Ag1 F11 Ti1 V2 (C2/m, #12) by PBE+U → volume 13.9 Å³/atom
Pd3Ni5Si8 (Cm) by LDA → density of states within about 0.4 eV of the Fermi level 0.271 states/eV per atom
Co10 Ni1 Pd5 (Pm, #6) by SevenNet-0 (machine-learned potential) (remark: without LO-TO splitting) → highest zone-center phonon frequency 246 cm-1
HZO (HfZrO4) (C2/m, #12) by LAK (remark: doubtful: it includes the strain energy of another functional's geometry) → formation energy -3.83 eV/atom
BST50 (BaSrTi2O6) (R3m, #160), -1% (0001) biaxial strain by PBEsol → lattice constant a 5.518 Å, lattice constant c 13.74 Å, density 5.728 g/cm³, mean distance to the nearest neighbour 2.069 Å, shortest distance from Sr to its first shell of neighbours 2.711 Å, longest distance from Sr to its first shell of neighbours 2.870 Å
Na3YCl6 (R-3) by SCAN (remark: doubtful: it includes the strain energy of another functional's geometry) → formation energy -2.32 eV/atom
C8 Hf1 Si7 (P3m1, #156) by MACE-MPA-0 (machine-learned potential) → volume 11.3 Å³/atom
silica (SiO2) (P6_222, #180), uniaxial strain ∥ [1-100]: +1.5% by HSE06@PBE → computed smallest direct gap 7.740 eV; vs measured: unstrained SiO2 (P42/mnm): optical gap 8.75 eV (single crystal, 290 K, optical absorption threshold)
InAsSTe2, sheet by PBE (remark: doubtful) → work function 4.90 eV
Ag1 Au1 (P-6m2, #187) by PBE → density 14.18 g/cm³, mean distance to the nearest neighbour 2.913 Å, lattice constant a 2.913 Å, lattice constant c 4.856 Å, shortest distance from Au to another atom 2.913 Å
Ge1 O8 Si3 (C2/m, #12) by HSE06@PBE → computed smallest direct gap 5.543 eV
CdZn3S2Te2 (P-4m2), +1.6% biaxial strain in the (001) plane, other dimensions held by HSE06@PBE → computed smallest direct gap 1.508 eV
Hf1 O8 Sn2 Ti1 (P3m1, #156), uniaxial strain ∥ [0001]: +0.5% by MACE-MPA-0 (machine-learned potential) → volume 28.8 Å³/atom
sodium chromite (NaCrO2) (C2/m, #12), at the lattice parameters of CuCrO2 by HSE06 → largest spin moment on one atom 2.801 μB
Fe4 Sc1 Y1 (F-43m, #216), -1.5% (001) biaxial strain by SevenNet-l3i5 (machine-learned potential) → energy relative to the unstrained cell 2.876 meV/atom, mean in-plane stress, positive in tension -2.038 GPa
C2 Mg2 O3 Se3 (C2, #5) by SevenNet-l3i5 (machine-learned potential) → bulk modulus 26 GPa
Ag5CuSn2 (Pmm2), -3% biaxial strain in the (100) plane by PET-OMAD-S (machine-learned potential) → energy relative to the unstrained cell 12.71 meV/atom, mean in-plane stress, positive in tension -4.218 GPa
hexagonal lanthanum chloride (P6_3/m, #176), -2.4% equibiaxial strain in (0001), other strain components zero by PET-MAD-S 1.6 (machine-learned potential) → energy relative to the unstrained cell 6.782 meV/atom, mean in-plane stress, positive in tension -1.770 GPa
GaAlAsSb (P3m1), at 1.5 GPa by CHGNet 0.3.0 (machine-learned potential) → volume 25.6 Å³/atom
Rb2 S5 Si3 Sr8 (Fmm2, #42) by MACE-MPA-0 (machine-learned potential) (remark: without LO-TO splitting) → highest zone-center phonon frequency 349 cm-1
In2PAs (P-4m2), +1.6% biaxial strain in the (110) plane by PBEsol → lowest optical phonon at the zone centre (negative if imaginary) 56.34 cm⁻¹
Cl6 Cs2 Li1 Lu1 (Fm-3m, #225) by r2SCAN (remark: without LO-TO splitting) → highest zone-center phonon frequency 287 cm-1
S2 Sn1 Te2 Zr1 (P-6m2, #187) by LDA → computed band gap 0.00 eV
Hg1 Mg3 O4 (Cmmm, #65), -0.75% (100) biaxial strain by SCAN → computed band gap 1.22 eV
Cu1 Na2 O4 Sb1 (P-6m2, #187) by revPBE → volume 15.0 Å³/atom
rock-salt tin selenide by PBE (remark: doubtful: it includes the strain energy of another functional's geometry) → formation energy -0.44 eV/atom; vs measured: SnSe (Pnma): formation enthalpy -94.1 kJ/mol (298 K)
WMo3S4Se4 (P3m1) by PBE+D3(BJ) → volume 18.5 Å³/atom
Pb2Cd2Se2TeS (P4/mmm) by PBE → computed band gap 0.00 eV
Ge1 O8 Si2 Sn1 (C2, #5), uniaxial strain ∥ [010]: +3.6% by PBE → computed band gap 3.48 eV
As1 In3 P2 (I-4m2, #119) by PBE+D4 → lowest optical phonon at the zone centre (negative if imaginary) 50.27 cm⁻¹
Hf1 Si2 Zr1 (Pmmm, #47) by LDA → density of states within about 0.2 eV of the Fermi level 0.447 states/eV per atom, mean Fermi velocity 4.366 10⁵ m/s
Pb1 Si6 Sn1 (R3m, #160), -1% (0001) biaxial strain by PBE → volume 23.9 Å³/atom